DFT results

Within r²SCAN+rVV10, Co5SbTe2 (I4/mmm) is found to have a bulk modulus B of 56 GPa. Within HSE06, tetragonal PtCdAgZn (P4mm, no. 99) (remark: doubtful: it relaxed to a cell whose proportions differ from the given one's by over 8%) is found to have a bulk modulus B of 91 GPa. tetragonal Zr2Pt2GaBi (I-42d, no. 122) was studied in PBEsol, where its bulk modulus B equals 138 GPa. Within PET-OMat-S (machine-learned potential), orthorhombic Ca2FeCo3Si4 (C222, no. 21) is found to have a bulk modulus B of 108 GPa. When AlAs (zincblende, F-43m) is measured, the bulk modulus is 77 GPa. Within r2SCAN, tetragonal AlAs (P4_2/mnm, no. 136) is found to have a bulk modulus B of 70 GPa. Within PBEsol, tetragonal AuInSn2 (P4/mmm, no. 123) is found to have a bulk modulus B of 57 GPa. tetragonal Zr2TiNbN4 (I4/mmm, no. 139) was studied in SevenNet-0 (machine-learned potential), where its bulk modulus B equals 281 GPa. trigonal Hf2Ta3N4 (P-3m1, no. 164) was studied in PBEsol, where its bulk modulus B equals 301 GPa. orthorhombic ordered VGe0.5Si1.5 (Amm2, no. 38) was studied in PBEsol, where its bulk modulus B equals 175 GPa. When ScBO3 (R-3c) is measured, the bulk modulus is 166 GPa (synchrotron powder XRD in a diamond anvil cell at room temperature). Within PET-OMAD-S (machine-learned potential), calcite-type ScBO3 is found to have a bulk modulus B of 167 GPa. trigonal ZrVCSi (P-3m1, no. 164) was studied in PET-OMAD-S (machine-learned potential), where its bulk modulus B equals 172 GPa. Within PBEsol, hexagonal NbNiAg (P6_3/mmc, no. 194) is found to have a bulk modulus B of 189 GPa.